Calculated properties

* lanthanum iron germanide (LaFeGe3) (I4mm, #107), non-spin-polarized: r2SCAN V/N 19 Å³/atom [expt.: LaFeGe3 (I4mm): volume = 19.01 Å³/atom (295 K, diffraction)]